Computed values

We ran MACE-MPA-0+D3(BJ) (machine-learned potential) on HgZn5S3Se3 (P3m1) and found that its compression modulus is 66 GPa.

Experimentally, NaCl (Fm-3m) has a bulk modulus of 24 GPa (rock salt). We ran TPSS on rocksalt sodium chloride (Fm-3m) and found that its compression modulus is 21 GPa.

We ran GGA-PBE on WMoSi4 (P2) and found that its compression modulus is 214 GPa.

We ran MACE-MPA-0 (machine-learned potential) on ordered Ge0.5SiSn0.5C (P3m1) and found that its compression modulus is 104 GPa.

We ran MACE-MPA-0 (machine-learned potential) on CoAg2Cu (P4mm) and found that its compression modulus is 109 GPa.

We ran PET-OMat-S (machine-learned potential) on ordered Al0.625In0.125Ga0.25P0.75As0.25 (P1) and found that its compression modulus is 73 GPa.

We ran MACE-MPA-0 (machine-learned potential) on LiCo2 (P6_3/mmc) and found that its compression modulus is 97 GPa.

When AlB3Sb2As2 (Pm) is calculated with MACE-MPA-0 (machine-learned potential), the compression modulus is 87 GPa.

When NbC (Fm-3m) is measured, the bulk modulus is 281 GPa (powder, synchrotron X-ray diffraction in a diamond anvil cell to 38 GPa). We ran MACE-MPA-0 (machine-learned potential) on rocksalt niobium carbide and found that its compression modulus is 335 GPa.

We ran PET-OMat-S (machine-learned potential) on ordered RuTe1.25Se0.75 (R3) and found that its compression modulus is 121 GPa.

We ran GGA-PBEsol on AlGaSb2 (P-4m2) and found that its compression modulus is 54 GPa.

When LaSiGeNbO8 (I-4m2) is calculated with r²SCAN, the compression modulus is 174 GPa.